DFT results

Mo₂Ti₅C₃N₄ (Cm), (001) biaxial strain, ε = -3%
functional: MACE-MPA-0 (machine-learned potential)
energy relative to the unstrained structure: 37.68 meV per atom
average in-plane stress (tensile positive): -21.37 GPa

simple cubic Bi
functional: MACE-MPA-0 (machine-learned potential)
atomic volume: 35.1 Å^3/atom
measured: Bi (R-3m): volume = 35.07 Å³/atom (78 K, diffraction)

Sn₂Si₂CGe₃ (Pm)
functional: GGA-PBEsol
atomic volume: 21.3 Å^3/atom

ZnI₂O₆ (P2₁), (001) biaxial strain, ε = +1.5%
functional: r2SCAN meta-GGA
longest O–neighbour distance in the first coordination sphere: 2.086 angstrom
strain along the (001) plane normal: -1.089 %

TiSiCSn (P3m1)
functional: GGA-PBE
net spin moment: 0.06 μ_B/atom

ordered HfGe₀.₅Si₀.₅O₄ (I-4m2)
functional: GGA-PBEsol
atomic volume: 11.1 Å^3/atom

ZrSe₂, atomically thin sheet
functional: HSEsol
E_vac − E_VBM: 6.04 eV

AlGaIn₄N₆ (P3m1), uniaxially strained by +2% along [11-20]
functional: GGA-PBE
harmonic average of the effective mass of holes over crystal directions: 0.163 m_0